First-principles data

PBEsol predicts that L12 Ag3Au (No. 221) has an E_form of -0.05 eV atom⁻¹.
PBE+D3(BJ) predicts that LiSe2O2Cl (No. 44) has an E_form of 0.22 eV atom⁻¹.
LDA predicts that NbMoSSe3 (P3m1) (remark: doubtful: it includes the strain energy of another functional's geometry) has an E_form of -0.85 eV atom⁻¹.
PBE gives Al8BSi5 (No. 166) (remark: doubtful: it includes the strain energy of another functional's geometry) an E_form of 0.26 eV atom⁻¹.
LDA gives CuGaS2 (P3m1) (remark: doubtful: it includes the strain energy of another functional's geometry) an E_form of -0.64 eV atom⁻¹.
SevenNet-l3i5 (machine-learned potential) gives Ga2ScLuO6 (No. 164) an E_form of -2.73 eV atom⁻¹.
PBE predicts that AlFeLa2O6 (No. 225) (remark: doubtful: it includes the strain energy of another functional's geometry) has an E_form of -2.80 eV atom⁻¹.
PBE predicts that Fe2PtNi (Pmmm) has an E_form of -0.15 eV atom⁻¹.
PBE gives AlZnZr4C2 (No. 187) an E_form of -0.63 eV atom⁻¹.
PBEsol gives In2GaSbAs4 (I-4) an E_form of 0.00 eV atom⁻¹.
rVV10 gives GeSc2Te4 (No. 166) an E_form of -0.83 eV atom⁻¹.
MACE-MPA-0+D3(BJ) (machine-learned potential) predicts that AlGaIn3P5 (No. 160) has an E_form of -0.27 eV atom⁻¹.
MACE-MPA-0 (machine-learned potential) predicts that SnHf2SiO8 (No. 44) has an E_form of -2.91 eV atom⁻¹.
vdW-DF2 gives LiBiO2 (P4mm) an E_form of -1.60 eV atom⁻¹.
LDA predicts that ReMoSe4 (No. 187) (remark: doubtful: it includes the strain energy of another functional's geometry) has an E_form of -0.39 eV atom⁻¹.
PBE gives SnZnCdO4 (No. 51) an E_form of -1.39 eV atom⁻¹.
PBE predicts that Nb5N6 (P63/mcm) has an E_form of -1.14 eV atom⁻¹.
PBEsol predicts that ordered Si0.5Sn0.5 (No. 186) has an E_form of 0.15 eV atom⁻¹.
PBE+D3(BJ) predicts that Mo4SSe4Te3 (No. 156) has an E_form of -0.53 eV atom⁻¹.
PBEsol gives ilmenite TiNiO3 (R-3) an E_form of -2.16 eV atom⁻¹. As measured, it has a formation enthalpy of -1202 kJ/mol, or -2.492 eV/atom (298 K, Kubaschewski's thermochemical tables).
PBEsol gives Sn2Au3Co3 (No. 25) an E_form of 0.15 eV atom⁻¹.
r2SCAN+D3(BJ) gives MgSrF4 (No. 123) (remark: doubtful: it includes the strain energy of another functional's geometry) an E_form of -3.86 eV atom⁻¹.
PBE predicts that ZnCr5As3 (No. 165) has an E_form of 0.08 eV atom⁻¹.
LDA predicts that BiAuTe2 (No. 156) has an E_form of 0.09 eV atom⁻¹.
PBEsol predicts that In3GaSc2N6 (No. 8) has an E_form of -0.60 eV atom⁻¹.
LDA predicts that CoRh (No. 166) (remark: doubtful: it includes the strain energy of another functional's geometry) has an E_form of 0.12 eV atom⁻¹.
PBEsol predicts that WSi (No. 65) has an E_form of 0.12 eV atom⁻¹.
PBE gives K3TaNb2O9 (P4/mmm) (remark: doubtful: it includes the strain energy of another functional's geometry) an E_form of -2.63 eV atom⁻¹.
SCAN predicts that W2Ba3O9 (No. 167) (remark: doubtful: it includes the strain energy of another functional's geometry) has an E_form of -2.90 eV atom⁻¹.
PBE predicts that SnZrPb2O6 (No. 99) has an E_form of -1.92 eV atom⁻¹.
PBE+D3(BJ) gives ordered Sr0.5Ca0.5H2 (No. 31) an E_form of -0.63 eV atom⁻¹.
PW91 gives Nb2Hg (No. 194) an E_form of 0.26 eV atom⁻¹.